First-principles data

RbRhSe₂ (R-3m) by r2SCAN meta-GGA -> incompressibility 58 GPa
zinc diphosphide (Pna2₁) by r2SCAN meta-GGA -> incompressibility 77 GPa [experiment: ZnP2 (P43212): bulk modulus 62.91 GPa (listed as experimental)]
HoTc2 (P63/mmc) by r2SCAN meta-GGA -> incompressibility 180 GPa
TiIrPtAl (I-4m2) by r2SCAN meta-GGA -> incompressibility 234 GPa
SmCoGa₅ (P4/mmm) by r2SCAN meta-GGA -> incompressibility 94 GPa
Mg₂GaTaN₄ (Pmn2₁) by r2SCAN meta-GGA -> incompressibility 149 GPa
ordered VSe₀.₅S₁.₅ (C2/m) by r2SCAN+rVV10 -> incompressibility 38 GPa
C12H8CdN2O4S (P-421m) by r2SCAN+rVV10 -> incompressibility 37 GPa